Compound	Space group	Case	experiment	Method	Remark	Result
YAlF6	Fm-3m	-	-	GGA-PBE	-	volume 16.1 Å³ per atom
BaBr4Ra	P4/mmm	-	-	r2SCAN+rVV10	-	formation energy -2.51 eV per atom
YMgCoH6	F-43m	-	-	r²SCAN	-	net magnetic moment 0.00 μB per atom
Li2FeAlO4	I-42m	-	-	r²SCAN	-	largest atomic moment 3.70 μB; magnetisation 0.00 T; lead of parallel spins over the best other order -11.1 meV per magnetic atom
CoLa8O	P-3m1	-	-	r²SCAN	-	formation energy -0.57 eV per atom
CuF6NaNi	P42/m	-	-	r2SCAN+U	-	energy above competing phases 35 meV/atom
NbOI2	C2	-	-	rev-vdW-DF2	-	net magnetic moment 0.00 μB per atom
Ag3F2	C2/m	-	-	GGA-PBEsol	-	rise of pressure for each kelvin at fixed volume and 300 K by PBEsol 3.29 MPa/K
AsFeZr	Pnma	-	-	r²SCAN	-	largest atomic moment 2.61 μB; magnetisation 0.00 T; size of the spin polarisation at Fermi level 0.0 %; lead of parallel spins over the best other order -29 meV per magnetic atom
F3LiPb	R-3c	-	-	r2SCAN+rVV10	-	net magnetic moment 0.00 μB per atom
CrCs4P4Re	C2/m	-	-	r2SCAN+rVV10	the magnetic order is undecided	net magnetic moment 0.00 μB per atom
MnNi3P2	Pn-3m	-	-	r²SCAN	-	density 6.65 g/cm³; energy above competing phases 64 meV/atom; cohesive energy 4.51 eV/atom; states at Fermi level 0.20 per eV per atom
Ba2O6SrTe	R-3	-	-	r²SCAN	-	formation energy -2.56 eV per atom
La2O2Te	P-3m1	-	-	r2SCAN+rVV10	-	net magnetic moment 0.00 μB per atom
NaSe2Tl	I-42d	no spin	-	GGA-PBE	-	volume 33.5 Å³ per atom
Pb5S2I6	C2/m	-	volume 35.26 Å³/atom (diffraction)	r2SCAN+rVV10	-	volume 35.7 Å³ per atom
Ru2Si2Y	I4/mmm	-	-	GGA-PBE	-	net magnetic moment 0.00 μB per atom
AgTb2Tl	P4/mmm	-	-	r²SCAN	-	density 10.25 g/cm³; energy above competing phases 25 meV/atom; states at Fermi level 0.76 per eV per atom
potassium tetrachloroferrate(III)	C2	-	-	r2SCAN+U+rVV10	-	density 2.38 g/cm³; energy above competing phases 30 meV/atom
K5Te3	I4/mcm	-	-	GGA-PBE	-	formation energy -0.90 eV per atom
K2Pb2S3	R32	-	-	HSE	-	computed band gap 2.08 eV
AuBrO	P21/c	-	-	r2SCAN+D4	-	computed band gap of a free layer 0.47 eV
Bi2Th	P4/nmm	-	-	r²SCAN	-	net magnetic moment 0.00 μB per atom
β-antimony tribromide	-	-	volume 34.31 Å³/atom (diffraction)	r2SCAN+D4	-	volume 34.5 Å³ per atom
Hf2Ni3Si4	Cmce	-	-	GGA-PBE	-	formation energy -0.74 eV per atom
GdLuSc2Al4	Pmmm	-	-	r²SCAN	-	net magnetic moment 0.90 μB per atom
cubic double perovskite strontium aluminum tantalate	-	-	-	HSE	-	computed band gap 5.27 eV
FeRu2Ta	Fm-3m	-	-	r²SCAN	-	density 12.54 g/cm³; cohesive energy 6.62 eV/atom; states at Fermi level 0.24 per eV per atom
sodium magnesium fluoride	Pnma	-	-	diffusion Monte Carlo on cohesion (with LDA's fixed nodes, against r2SCAN)	-	correction by diffusion Monte Carlo to the cohesive energy 0.02 eV per atom
Cl6Cs2InSb	R-3	-	-	r²SCAN	-	formation energy -1.56 eV per atom
LuBiSe3	P21/m	-	-	r2SCAN+rVV10	-	formation energy -1.25 eV per atom
LiMnNiSi	F-43m	-	-	r²SCAN	-	net magnetic moment 1.00 μB per atom